Task: estimate the GGA-PBE result for the (010) surface plane of monoclinic strontium zinc tungstate (11.4 Å thick film).
Answer: conduction band minimum below the vacuum level 3.5 eV

Experiment gives MoSSe (P3m1) an optical gap of 1.78 eV (film, 1 layer, 0 K, photoluminescence of the neutral exciton).
Q: What does PBE0 give for V substituting for Mo (site 3 of 4) in MoSSe (space group P3m1) (25% V)?
A: The calculated width of the largest electronic gap close to EF is 0.364 eV, the calculated energy gap between occupied and unoccupied states is 0.364 eV, the total spin magnetic moment of the cell is 0.997 μ_B and the maximum spin magnetic moment on a single atom is 1.113 μ_B.

Q: What does r2SCAN+D3(BJ)-ATM give for a Ti-for-Sc substitution in ScZnSi (space group #187) (doped with 25% titanium)?
A: The D(E) averaged from about 0.4 eV below to about 0.4 eV above EF is 0.384 states/eV per atom.

Q: What does PBEsol+D3(BJ) give for the (100) surface plane of theta-Al2Cu (6.0 Å thick film) (remark: doubtful)?
A: The D(E) averaged from about 0.2 eV below to about 0.2 eV above EF is 0.457 states/eV per atom.

Q: What does PBE+D4 give for a (110) film of InP (about 8 Å thick)?
A: The valence band maximum below the vacuum level is 5.2 eV.

Task: estimate the GGA-PBEsol result for a Se-for-I substitution in Cu4ICl3 (space group #160) (-1% biaxial strain in the (111) plane (indexed on the ordered cell), 1 in 4).
Answer: a 7.671 Å, unit cell dimension c 9.432 Å, ⟨d⟩ from the doped site to its 4 NNs 2.282 Å and per-atom volume change ΔV/V0 -0.979 %

Task: estimate the r²SCAN result for an In-for-Mg substitution (site 2 of 2) in Mg2Zn3S5 (space group #160) (1 in every 8 substituted) (remark: doubtful: the moment doesn't fit the electron count, so bands are partly filled on this k-mesh).
Answer: total spin magnetic moment of the cell 0.778 μ_B and maximum spin magnetic moment on a single atom 0.147 μ_B

Task: estimate the HSE06@PBE result for the (010) surface plane of M'-type yttrium tantalate (16.3 Å thick film).
Answer: conduction band minimum below the vacuum level 2.8 eV

Task: estimate the GGA-PBE result for the (110) surface of γ-TiAl (space group P4/mmm) (10.0 Å film).
Answer: surface energy γ 1.6 J/m^2

Task: estimate the GGA-PBEsol result for the (001) surface plane of CaBi2 (space group #63) (6.8 Å thick film).
Answer: D(E) averaged from about 0.2 eV below to about 0.2 eV above EF 0.951 states/eV per atom

Task: estimate the LDA result for Cs4SnGeICl11 (space group #8) (remark: doubtful: it includes the strain energy of another functional's geometry).
Answer: enthalpy of mixing ΔH_mix from the R-3m end members Cs4SnGeCl12 and Cs4SnGeI12 9.979 meV per atom

Measurements on SiO2 (amorphous) find an ionisation energy of 9.4 eV.
Task: estimate the GGA-PBE result for the (010) surface plane of silicon dioxide (space group #33) (10.7 Å thick film).
Answer: valence band maximum below the vacuum level 8.1 eV

Task: estimate the r²SCAN result for Si2CGe (space group #156).
Answer: mean atomic volume 15 Å³/atom

Q: What does LDA give for the (10-10) surface plane of Zr2VN3 (space group #164) (10.9 Å thick film) (remark: doubtful: it includes the strain energy of another functional's geometry)?
A: The surface energy γ is 2.7 J/m^2.

Q: What does MS2 give for a neutral Ni vacancy in CoNiSi2 (space group Pmm2) (32-atom cell)?
A: The D(E) averaged from about 0.4 eV below to about 0.4 eV above EF is 0.275 states/eV per atom, the electron spin polarization in an energy window around EF is -23.75 %, the total spin magnetic moment of the cell is 3.587 μ_B and the maximum spin magnetic moment on a single atom is 0.513 μ_B.

Q: What does GGA-PBE give for the (100) surface plane of Rb3PtO2 (space group #136) (13.0 Å thick film)?
A: The ⟨dNN⟩ is 2.331 Å, the separation of the film's two opposite outermost atomic planes is 11.16 Å and the min. internuclear distance is 1.904 Å.

Task: estimate the GGA-PBEsol result for the (110) surface plane of HfCoIrSi2 (space group #67) (7.1 Å thick film).
Answer: ⟨dNN⟩ 2.331 Å, separation of the film's two opposite outermost atomic planes 5.966 Å and min. internuclear distance 2.147 Å

Q: What does GGA-PBEsol give for Al3GaO6 (space group R3)?
A: The ρ is 4.635 g/cm³, the ⟨dNN⟩ is 1.873 Å, the a is 4.831 Å, the unit cell dimension c is 13.12 Å, the mean nearest-neighbour (NN) distance of aluminum for a coordination number of 6 is 1.921 Å and the mean nearest-neighbour (NN) distance of gallium for a coordination number of 6 is 2.000 Å.

Q: What does GGA-PBE give for TiMoRe2 (space group #225)?
A: The mean atomic volume is 15 Å³/atom.

Q: What does GGA-PBE give for Os2CrFeSb6As2 (space group #8) (remark: doubtful)?
A: The magnetic moment is 0.2 μ_B/atom.

Task: estimate the SevenNet-l3i5 (machine-learned potential) result for Cs2PbSnI6 (space group #123).
Answer: mean atomic volume 51 Å³/atom

Q: What does GGA-PBE give for the (100) surface plane of PbSnSe2 (space group #129) (4.3 Å thick film)?
A: The surface energy γ is 0.1 J/m^2.

Task: estimate the CHGNet 0.3.0+D3(BJ) (machine-learned potential) result for the (010) surface plane of InGa4AlN6 (space group #8) (4.9 Å thick film).
Answer: surface energy γ 1.4 J/m^2

Task: estimate the HSE06 result for a sheet of GaTe.
Answer: conduction band minimum below the vacuum level 3.5 eV